First-principles data

- ScRuIn (P-62m), (10-10) slab, 10.9 Å film: LDA work function Φ 4.2 eV
- body-centered cubic vanadium metal, Pt(V) defect, 3.12% Pt: LDA N(E) within ~0.4 eV of EF 1.388 states/eV per atom
- Pd2Au2Ag3 (C2/m), (001) surface, 12.5 Å film: EAM (force field) surface energy γ 1.2 J m⁻²
- YbPtGe (Pnma), (010) slab, 8.7 Å film: SCAN+rVV10 (remark: doubtful) N(E) within ~0.2 eV of EF 0.430 states/eV per atom
- Cs4Cu2SbBi (Amm2), neutral Cs vacancy (16-fold site), 32-atom cell: DD-RSH-CAM computed largest energy gap near the Fermi level 1.363 eV, net spin magnetisation per cell 1 μB, maximum site-projected spin moment 0.093 μB
- PdCu3 (P63/mmc): mBEEF N(E) within ~0.4 eV of EF 0.331 states/eV per atom
- bismuth orthotantalate (Pnc2), Sb(Bi) defect, 1 in 4: r2SCAN+D3(BJ)-ATM substitution energy E_sub 0.4 eV
- SrCaIn2Al2Te4Se4 (P2): PET-MAD-S 1.6+D3(BJ) (machine-learned potential) G_Hill 16.36 GPa, Hill Young's modulus EH 41.31 GPa, highest zone-center phonon frequency of the computed cell 367.8 cm⁻¹, energy relative to the composition-weighted average of SrCaIn2Al2Te8 and SrCaIn2Al2Se8 in their P422 forms 22.63 meV atom⁻¹, νH 0.263, vL (polycrystal) 3.249 km/s
- Ba2Cu2SSe2 (C2/m), S(Se)^0 defect, 28-atom cell, from the pure elements: r2SCAN+D4 defect formation enthalpy ΔHf -0.2 eV
- Zr2Ru2Ir3Rh (Fmmm): MACE-MPA-0 (machine-learned potential) volume per atom 16 Å3/atom
- Pd3AuZn4 (P4/mmm), (110) slab, 4.1 Å film: r2SCAN (remark: doubtful) work function Φ 4.6 eV
- Zr2InN (R-3m), (11-20) slab, 8.1 Å film: PBEsol surface energy γ 1.8 J m⁻²
- Sb10Se3 (R-3m), P substituting for Se (6-fold site), 1 in 12: LDA N(E) within ~0.4 eV of EF 0.164 states/eV per atom
- MoSn2 (I4/mcm): r2SCAN-L N(E) within ~0.4 eV of EF 0.476 states/eV per atom
- BiTeCl (P63mc), sheet, 3 layers: r2SCAN+D3(BJ) computed VBM–CBM gap 0.4 eV [experiment: BiTeCl (P63mc): band gap 0.77 eV (an absorption edge that doping may raise slightly, at 5 K, by infrared transmission, on thin flakes)]
- MoNi2 (P6/mmm), (10-11) slab, 10.2 Å film: r2SCAN+rVV10 surface energy γ 3.2 J m⁻²
- tantalum(V) oxide (Pmmn), Al(Ta) defect, 25% Al: r2SCAN unit-cell edge length a 3.810 Å, unit cell dimension b 12.70 Å, lattice constant c 3.846 Å, doped-site bond distance d_avg, averaged over the 6 nearest neighbours 1.906 Å, relative change in mean atomic volume -3.732 %
- Ag2HgSiS2Se2 (Fmm2), As substituting for S, 1 in 8: HSE06 computed largest energy gap near the Fermi level 0.638 eV, computed E_gap (HOMO-LUMO) 0.000 eV
- Ni2CuIn2 (P3m1), (11-20) slab, 8.4 Å film: r2SCAN surface energy γ 1.1 J m⁻²
- ZnInAsTe (R3m), (11-20) slab, 10.7 Å film: r2SCAN+rVV10 E_vac − E_CBM 4.1 eV
- MnFe2Pt8 (C2/m), (001) surface, 11.8 Å film: PBEsol surface energy γ 2.2 J m⁻²
- Cu2Al3 (P-3m1), Ga substituting for Al (6-fold site), 1 in 18: PBEsol N(E) within ~0.4 eV of EF 0.270 states/eV per atom
- Sc4CSn2 (I4/mmm), (001) slab, 22.2 Å film: rVV10 work function Φ 3.8 eV
- purple plague (AuAl2) (Fm-3m), Li substituting for Al, 1 in 32: HISS (remark: doubtful) N(E) within ~0.4 eV of EF 0.300 states/eV per atom
- BaVF6 (R-3): PET-OMat-S+D3(BJ) (machine-learned potential) lowest zone-centre optic mode frequency (negative when imaginary) 76.95 cm⁻¹
- Ca3PClBr2 (P4/mmm): HSE06 C44 19.93 GPa, νH 0.227, vL (polycrystal) 5.079 km/s, shear sound speed (polycrystalline) 3.017 km/s, elastic-constant Debye temperature TD 326.6 K
- Zr3S2Se4 (C2/m), freestanding sheet, 1 layer: TM (remark: doubtful: it includes the strain energy of another functional's geometry) enthalpy of formation -1.4 eV/atom
- Mg24B47C (R32): r2SCAN N(E) within ~0.4 eV of EF 0.206 states/eV per atom
- Ta3TiC3Si (Cm), (010) surface, 7.6 Å film: HSE06 N(E) within ~0.2 eV of EF 0.338 states/eV per atom
- Mg4Pt5Cu (P4/mmm), (101) surface, 11.6 Å film: r2SCAN (remark: doubtful) N(E) within ~0.2 eV of EF 0.323 states/eV per atom
- CuFeI4 (C2), Cd(Fe) defect, 1 in 6: LDA net spin magnetisation per cell 4.006 μB, maximum site-projected spin moment 3.607 μB
- Sc2AlN (P63/mmc), C(N) defect, 25% C: LDA N(E) within ~0.4 eV of EF 0.607 states/eV per atom